According to HSE, Rb3YBr6 [No. 148] has a calculated band gap of 5.59 eV. According to HSE03, Sn2PbSi [No. 156] (at the lattice parameters of Sn2GeSi) has a calculated band gap of 0.00 eV. According to HSE, ScGa2N3 [No. 44] (at the lattice parameters of ScIn2N3) has a calculated band gap of 2.39 eV. According to r²SCAN, Ca2BeN2 [No. 139] has a calculated band gap of 1.47 eV. At the HSEsol+SOC level, MgTi2Zn [No. 99] (at the lattice parameters of MgSc2Zn) shows a calculated band gap of 0.00 eV. At the B3PW91 level, Ca2LaRuO6 [No. 2] (at the lattice parameters of Ba2LaRuO6) shows a largest local spin magnetic moment μ_spin of 2.214 μ_B. Experiment gives TiNiSn (F-43m) a volume of 17.47 Å³/atom (diffraction). According to PET-OMAD-S (machine-learned potential), half-Heusler titanium nickel tin has a volume per atom of 16.9 Å3/atom. At the HSE level, Ba2ZrTiO6 [Fm-3m] (+0.75% uniaxial strain along [111]) shows a calculated direct band gap of 3.839 eV. At the HSE level, HgBe2S2Se [No. 160] shows a calculated band gap of 1.23 eV. According to DFT-LDA, RhCu2Ga [P4/mmm] (+2% uniaxial strain along [110]) has a volume per atom of 12.3 Å3/atom. According to HSE, AgB [I4/mmm] has a calculated band gap of 0.00 eV. According to HSE06@PBE, chalcopyrite NaPN2 has a calculated band gap of 6.15 eV. According to MACE-MPA-0 (machine-learned potential), MgLa2HfO6 [R3] has a K0 of 104 GPa. At the MS2 level, YVS4 [No. 141] shows an electron effective mass m* of 0.67 m₀. At the r²SCAN level, ZnCd5O6 [No. 157] shows a volume per atom of 15.4 Å3/atom. At the r²SCAN level, ZrNi6Al [No. 123] (under 8 GPa pressure) (remark: without LO-TO splitting) shows a highest optical phonon frequency at Γ of 363 cm-1. At the HSE level, SrCdSn [P63mc] shows a min. optical phonon freq. at Γ (imag. as negative) of 67.62 cm-1. According to AFQMC, B3 beryllium telluride has a volume per atom of 22.3 Å3/atom. At the MACE-MPA-0 (machine-learned potential) level, LuCuO2 [No. 166] shows a VRH shear modulus G of 42.57 GPa, a VRH Young's modulus of 115.1 GPa, a C11 of 198.0 GPa, a C12 of 71.84 GPa, a C13 of 92.81 GPa and a C33 of 280.9 GPa. According to r²SCANh, InGa3P3Sb [No. 160] (+1% biaxial strain parallel to (0001), zero out-of-plane strain) has a calculated band gap of 0.42 eV. According to SevenNet-l3i5 (machine-learned potential), NbMoRu [No. 129] (remark: without LO-TO splitting) has a highest optical phonon frequency at Γ of 217 cm-1. At the DD-r²SCANH level, ZrGeO4 (zirconium germanate) [No. 88] shows a calculated direct band gap of 6.842 eV. At the r²SCAN level, Te (tellurium) [No. 65] shows a density of states within about 0.4 eV of the Fermi energy of 0.581 states/eV per atom. At the HSE12s level, TiTaVC2 [No. 5] shows a volume per atom of 11.8 Å3/atom.